Cr3GaTiSe8 in R3m, spins parallel by HSE06 -> highest spin moment of any atom 3.085 μ_B
ZrTe in P6_3mc, hexagonal by r²SCAN -> theoretical density 6.312 g/cc, average nearest-neighbor distance ⟨dNN⟩ 2.858 Å, unit cell dimension a 3.747 Å, cell parameter along the c axis 9.466 Å, minimum Zr–neighbor distance d_min 2.858 Å
Ni3CuAl2 in P3m1, trigonal, biaxially strained by +1.2% in the (11-20) plane by r²SCAN -> unit cell dimension a 2.653 Å, cell parameter along the c axis 11.92 Å, theoretical density 6.781 g/cc, average nearest-neighbor distance ⟨dNN⟩ 2.464 Å, shortest Ni–X distance (X in the first shell) 2.446 Å, d_max from Ni to its first coordination shell 2.653 Å
BaPbHgO2I2 in Cm, monoclinic by PBEsol -> E_form -1.41 eV/atom
ordered In0.625Ga0.375Te0.5Se0.5 in P3m1, trigonal, biaxially strained by -0.5% in the (0001) plane by HSE06+D3 -> strain component in the direction normal to (0001) 1.183 %
Rb2GeClBr5 in I4mm, +1.6% biaxial strain in the (001) plane by r²SCAN -> atomic volume 32.4 Å^3/atom
Nb3WMo3 in Fmm2, -1.5% uniaxial strain along [010] by MACE-MPA-0 (machine-learned potential) -> atomic volume 16.7 Å^3/atom
YSc2AlC in P4/mmm, tetragonal by HSE06 (remark: without LO-TO splitting) -> top zone-centre optical mode 469 cm^-1
KCO2H in Cmcm, orthorhombic, biaxially strained by +1% in the (100) plane by HSE06 -> computed energy gap 6.17 eV
LaY3Co2In2 in Cm, monoclinic, biaxially strained by -1% in the (001) plane by r²SCAN -> d_max from La to its first coordination shell 2.489 Å, strain component in the direction normal to (001) 0.627 %
Te in Pm-3m, cubic, P = 3 GPa by PBEsol -> atomic volume 29.9 Å^3/atom; vs lab value: Te (P3221) at ambient pressure: volume 33.77 Å³/atom (diffraction)
wurtzite AlAs in P63mc by rVV10 -> computed smallest valence-to-conduction band gap at the same k-point 1.528 eV; vs lab value: AlAs (cubic, F-43m): smallest direct gap 2.95 eV
ZnSn4Se5 in R-3m, rhombohedral by PET-OMat-S (machine-learned potential) -> elastic constant C11 42.83 GPa, elastic constant C12 62.63 GPa, elastic constant C13 42.06 GPa, elastic constant C33 75.12 GPa, elastic constant C44 8.37 GPa
Sr2TeI2 in P-3m1, trigonal by HSE06+D3(BJ) -> absorption edge at α = 10 μm⁻¹ 4.181 eV, R at 589 nm 12.48 %, refractive index at 589 nm 2.092, k (589 nm) 0.000, refractive index at 193 nm 2.494, k (193 nm) 1.397
Zr3Co2Cu3 in P-62m, hexagonal by MACE-MPA-0 (machine-learned potential) -> elastic constant C44 52.75 GPa, VRH Poisson's ratio 0.336, longitudinal wave speed cL in a polycrystal 5.139 km/s, transverse wave speed cT in a polycrystalline solid 2.554 km/s, θD from the mean sound velocity 338.7 K
D03 Fe3Ge, uniaxially strained by +1% along [111] by PBEsol -> element-resolved orbital moment for the most magnetic element 0.031 μ_B, elastic strain energy 1.203 meV/atom, tension-positive uniaxial stress 3.378 GPa